DFT results

hexagonal MgSnF4 in P63mc | DFT-PBE | average volume per atom: 22.0 Å^3/atom
FeVO4 in I-4 | PBE+U | average volume per atom: 23.5 Å^3/atom [experimental value: FeVO4 (Cmcm): volume 11.86 Å³/atom (diffraction)]
orthorhombic Na2LiScP2 in Ibam | HSEsol | net magnetic moment μ: 0.00 Bohr magnetons per atom
monoclinic thorium pyrophosphate in C2/c | DFT (r2SCAN) | electronic part of the relative permittivity at the r²SCAN level: 2.47